First-principles data

formula & space group & system & functional & result & measured \\
\hline
marcasite-type RuSb2 & - & - & GGA-PBE & mean atomic volume 22.3 Å3/atom & volume 21.05 Å³/atom (diffraction) \\
AgCuPdSn & F-43m, no. 216 & - & GGA-PBEsol & calculated density 10.35 g/cm^3; nearest-neighbor distance averaged over all atoms 2.744 Å; a 6.336 Å; mean distance d_avg of the 8 nearest atoms from the Pd site 2.744 Å & - \\
LiLaZn4Ge4 & P4mm, no. 99 & - & optB88-vdW & mean atomic volume 20.0 Å3/atom & - \\
GaSbSe3 & - & sheet & HSEsol & computed smallest valence-to-conduction band gap at the same k-point 1.525 eV & - \\
Ba4BiAs & Cmcm, no. 63 & +2.25% equibiaxial strain in (100) & GGA-PBE & electronic density of states near the Fermi level (within about 0.4 eV) 0.613 states/eV per atom; average in-plane stress (σ_xx + σ_yy)/2 (tensile > 0) 1.207 GPa & - \\
γ-Sn3N4 & - & at 6 GPa & PET-MAD-S 1.6+D3(BJ) (machine-learned potential) & mean atomic volume 12.7 Å3/atom & - \\
AgI & Fm-3m, no. 225 & - & GGA-PBEsol & bulk modulus B 47 GPa & bulk modulus 26 GPa (B1, 298 K, high-pressure phase, extrapolated to zero pressure, Birch-Murnaghan fit with K0' assumed 5.4, high-pressure X-ray diffraction) \\
Hf3SiO8 & P2/m, no. 10 & - & GW (G0W0 from PBE) & computed energy gap 4.64 eV & - \\